DFT results

[DFT-PBEsol] ordered Ta₀.₇₅Nb₀.₂₅ in Fm-3m, #225: mean atomic volume = 18 Å³ per atom
[MEAM (force field)] MnFeCoNi in Pmm2, #25, +1.6% uniaxial deformation along [100]: mean atomic volume = 12 Å³ per atom
[MACE-MPA-0 (machine-learned potential)] Ti6AlSiC4 in P-6m2, +3% biaxial strain in the (0001) plane: mean atomic volume = 13 Å³ per atom
[DFT-PBEsol] Ga₂CO in P3m1, #156: mean atomic volume = 13 Å³ per atom
[rev-vdW-DF2] B₂Te₃ in R-3c, #167: mean atomic volume = 27 Å³ per atom
[vdW-DF2] HfTi3 in Imm2, +2.4% uniaxial strain along [100]: mean atomic volume = 20 Å³ per atom
[MEAM (force field)] MnCoFe₆ in Pmm2, #25, at a pressure of 12 GPa: mean atomic volume = 11 Å³ per atom
[PET-OMat-S (machine-learned potential)] VWO₅ in I4mm, #107: mean atomic volume = 18 Å³ per atom
[PET-OMAD-S (machine-learned potential)] Nb₂CSi in Pmmn, #59, at a pressure of 4 GPa: mean atomic volume = 14 Å³ per atom
[PW91] HfNb₂N₃ in P-3m1, #164: mean atomic volume = 11 Å³ per atom
[PET-OMat-S (machine-learned potential)] FeCoZnSi in F-43m, #216, at a pressure of 9 GPa: mean atomic volume = 11 Å³ per atom
[DFT-PBE] Li₂Mg₃As₂Se in P4/mmm, #123: mean atomic volume = 19 Å³ per atom
[DFT (LDA)] fluorite-type PtGa₂: mean atomic volume = 17 Å³ per atom; vs measured: volume 17.21 Å³/atom (diffraction)
[DFT-PBEsol] FeCoPdNi in Pmmm, #47, -1.5% isotropic strain within the (100) plane: mean atomic volume = 12 Å³ per atom
[MACE-MPA-0 (machine-learned potential)] ordered Mg₀.₇₅Cd₀.₁₂₅Zn₀.₁₂₅Se in Cmmm, #65: mean atomic volume = 21 Å³ per atom
[PET-OMat-S (machine-learned potential)] Tb₂BiO₂ in I4/mmm, #139: mean atomic volume = 21 Å³ per atom
[DFT (r2SCAN)] ordered In₁.₅Al₁.₅N₂Sb in P3m1, #156: mean atomic volume = 18 Å³ per atom
[AM05] zinc-blende SiGe in F-43m: mean atomic volume = 22 Å³ per atom
[MACE-MPA-0 (machine-learned potential)] Heusler Co₂MnGa in Fm-3m, #225, at a pressure of 12 GPa: mean atomic volume = 11 Å³ per atom
[DFT (LDA)] NbReS₂Te₂ in Pmn2₁, #31, +2.4% isotropic strain within the (001) plane: mean atomic volume = 21 Å³ per atom
[DFT (r2SCAN)] bcc Ti, at a pressure of 10 GPa: mean atomic volume = 16 Å³ per atom; vs measured: Ti (Im-3m) at ambient pressure: volume 17.68 Å³/atom (298 K, diffraction)
[DFT (r2SCAN)] Pb₂ZnSeTe₂ in P3m1, #156, at a pressure of 1.5 GPa: mean atomic volume = 29 Å³ per atom
[DFT-PBE] CoAg in P-6m2: mean atomic volume = 15 Å³ per atom
[DFT-PBE] ZrTi3Si3Ge in Pm, -2.25% biaxial strain in the (001) plane: mean atomic volume = 16 Å³ per atom
[DFT (LDA)] ordered Zr₀.₅Ti₀.₅Si₂ in F222, #22: mean atomic volume = 15 Å³ per atom
[DFT (LDA)] ordered Ge₀.₇₅Si₀.₂₅ in P-6m2, #187, +1% uniaxial deformation along [0001]: mean atomic volume = 21 Å³ per atom
[DFT-PBE] ZrTi₅N₆ in C2/m, #12, +1.2% uniaxial deformation along [100]: mean atomic volume = 10 Å³ per atom
[DFT-PBE] Y3ScCu4 in Im-3m, +1.5% biaxial strain in the (001) plane: mean atomic volume = 21 Å³ per atom
[MACE-MPA-0 (machine-learned potential)] FeCo2Ni in Cmmm, -1% biaxial strain in the (001) plane: mean atomic volume = 11 Å³ per atom
[PET-MAD-S 1.6 (machine-learned potential)] B₅AlN₆ in R3, #146, -1% uniaxial deformation along [0001]: mean atomic volume = 7 Å³ per atom
[PET-OMat-S (machine-learned potential)] ScTaAl₂ in Pmn2₁, #31: mean atomic volume = 19 Å³ per atom
[DFT-PBEsol] Ag₃In₄ in I4/mmm, #139, +0.75% uniaxial deformation along [001]: mean atomic volume = 21 Å³ per atom